DFT results

Compound, Space group, System, Method, Result, experimental value
fluorite calcium fluoride, -, "La_Ca, 1 in 8", HSEsol, calculated largest Eg near the Fermi energy 8.942 eV; calculated electronic gap between occupied and empty levels 0.000 eV, undoped CaF2 (Fm-3m): band gap 12.0 eV
WCoAl(0001) surface, P3112, 8.5 Å film, PBEsol, density of states N(E) averaged over approximately EF ± 0.2 eV 0.706 states/eV per atom, -